Calculated properties

PBEsol predicts that TaRu3Al2 (space group P4/mmm) has a V/N of 14.0 Å³ per atom. HSE06 gives CrLu2O6 (space group I-42m, no. 121) (+3% [110]/[001] shear strain) a calculated minimum direct band gap of 3.838 eV. r2SCAN predicts that Ti3Cu4 (space group I4/mmm) (+0.5% uniaxial strain along [001]) (remark: without LO-TO splitting) has a highest-frequency Γ mode without LO–TO splitting of 321 cm-1. PET-MAD-S 1.6 (machine-learned potential) predicts that BaAu2SiSe4 (space group I222) (remark: without LO-TO splitting) has a highest-frequency Γ mode without LO–TO splitting of 400 cm-1. HSE06+D3(BJ) gives KSnFI2 (space group P21/m) (-1.5% biaxial strain in the (001) plane) a lowest optical phonon frequency at Γ (imaginary shown as negative) of 42.93 cm-1. HISS gives tetragonal C2Y ((001)-plane biaxial strain: +1%) a V/N of 14.1 Å³ per atom. Experimentally, unstrained C2Y (I4/mmm) has a volume of 13.95 Å³/atom (diffraction). PBEsol predicts that MnCo2Ga3 (space group P4/mmm) has a polycrystalline shear wave velocity of 2.983 km/s and a Debye temperature derived from elastic moduli of 435.1 K. vdW-DF2 gives HgMg2STe3Zn (space group Cm, no. 8) a highest zone-center phonon frequency of the computed cell of 308.6 cm-1 and a mixing energy relative to Mg2HgZnS4 and Mg2HgZnTe4 in the I-42m structure of 17.27 meV/atom. SevenNet-0 (machine-learned potential) predicts that Na3HF2 (space group Immm) (+1.6% uniaxial strain along [001]) has an E_strained − E_unstrained of 0.587 meV/atom and a stress along the uniaxial loading direction (positive for tension) of 0.874 GPa. r2SCAN gives Al3PSb2 (space group I-4m2, no. 119) ((110)-plane biaxial strain: +0.5%) an E_strained − E_unstrained of 0.416 meV/atom and a mean biaxial stress (tension positive) of 0.504 GPa. PBEsol predicts that Co3Ga3Mn3NbTa2 (space group Imm2, no. 44) has an average bond length from Nb to its 8 closest atoms of 2.545 Å. PBEsol gives Hg2Pb3Se2Te3 (space group R3m, no. 160) a formation energy from the elements of -0.29 eV/atom. PBEsol+SOC gives GeSn5V6 (space group P3m1, no. 156) (remark: doubtful) a near-Fermi-level density of states (DOS, window half-width ≈ 0.4 eV) of 0.824 states/eV per atom, a largest atomic spin magnetic moment of 1.846 μ_B and a magnitude of the largest atomic orbital magnetic moment of 0.033 μ_B. PBEsol gives Br2O2Sr2Zn (space group C2/m, no. 12) (constrained to the Sr2ZnO2I2 lattice) a calculated minimum direct band gap of 3.418 eV. MACE-MPA-0 (machine-learned potential) gives Al3AsInN3 (space group R3m, no. 160) ((0001)-plane biaxial strain: +0.75%) a V/N of 14.5 Å³ per atom. r2SCAN gives Ge2Hf3SiW3 (space group P-62m, no. 189) a lowest optical phonon frequency at Γ (imaginary shown as negative) of 81.53 cm-1. PBEsol+D3(BJ) predicts that AgAlO2 (space group P63/mmc) (+3% uniaxial strain along [0001]) has a lowest optical phonon frequency at Γ (imaginary shown as negative) of 59.25 cm-1, an average high-frequency dielectric constant of 6.215, a long-wavelength refractive index n∞ averaged over polarisation directions of 2.493 and a double refraction (ne − no) of -0.087. r2SCAN gives GaK2LuO4 (space group P2/m, no. 10) a crystal density of 5.863 g/cc, a mean distance to the closest neighbouring atom of 2.253 Å, an a-axis lattice constant of 5.540 Å, a lattice parameter b of 3.232 Å, a c-axis lattice parameter of 6.401 Å and a conventional unit-cell parameter β of 107.0 deg. PBEsol predicts that ferroelectric LiNbO3 (space group R3c, no. 161) ((11-20)-plane biaxial strain: +1%) has an E_strained − E_unstrained of 1.557 meV/atom and a mean biaxial stress (tension positive) of 2.335 GPa. optB88-vdW gives AlAs3In3N (space group Cm, no. 8) (remark: doubtful: it includes the strain energy of another functional's geometry) a formation energy from the elements of -0.19 eV/atom. HSE12 gives Ag4ScZr3 (space group I4mm, no. 107) a calculated energy band gap of 0.00 eV. rVV10 predicts that C2INO (space group P-1, no. 2) (at p = 4 GPa) has a V/N of 16.4 Å³ per atom. PET-MAD-S 1.6 (machine-learned potential) gives Al2GaIn2P5 (space group R3m, no. 160) an elastic stiffness constant C44 of 34.70 GPa, a Poisson's ratio (Hill) of 0.272, a theoretical Vickers hardness (Hv, empirical model) of 5.893 GPa, a polycrystalline longitudinal sound velocity of 5.765 km/s, a polycrystalline shear wave velocity of 3.225 km/s and a Debye temperature derived from elastic moduli of 378.6 K. MN12-SX gives SiTe (space group Cmc21, no. 36) (-3% biaxial strain in (010), no Poisson relaxation) a calculated energy band gap of 1.12 eV. Experimentally, unstrained SiTe (amorphous) has an optical gap of 1.24 eV (mobility edge to mobility edge transition, pump-probe reflectivity). r2SCAN gives Ge2O3 (space group P21/c, no. 14) (remark: without LO-TO splitting) a highest-frequency Γ mode without LO–TO splitting of 697 cm-1. PET-OMat-S+D3(BJ) (machine-learned potential) predicts that InS3Sb (space group Cmc21, no. 36) (remark: without LO-TO splitting) has a highest-frequency Γ mode without LO–TO splitting of 316 cm-1. LDA gives As2SSc3 (space group Immm, no. 71) (at p = 20 GPa) a lowest optical phonon frequency at Γ (imaginary shown as negative) of 112.5 cm-1. r2SCAN predicts that GeMoN4Na2 (space group I-4, no. 82) ([001] axis strained uniaxially by +1.6%) has an E_strained − E_unstrained of 0.633 meV/atom and a stress along the uniaxial loading direction (positive for tension) of 0.911 GPa. PET-OMat-S (machine-learned potential) predicts that GeHfY (space group P4/nmm, no. 129) has a formation energy from the elements of -0.67 eV/atom. PET-MAD-S 1.6 (machine-learned potential) predicts that AlHgInTe4 (space group I-4, no. 82) has a B0 of 27 GPa. HSE06 predicts that Ga3AlN4 (space group P-43m) has a calculated energy band gap of 3.63 eV. As measured, Ga3AlN4 (alloy, P63mc) has a band gap of 3.95 eV (film, 106 nm, 300 K, spectroscopic ellipsometry). LDA gives Cl2Pb3S2 (space group C2/m, no. 12) a V/N of 29.2 Å³ per atom.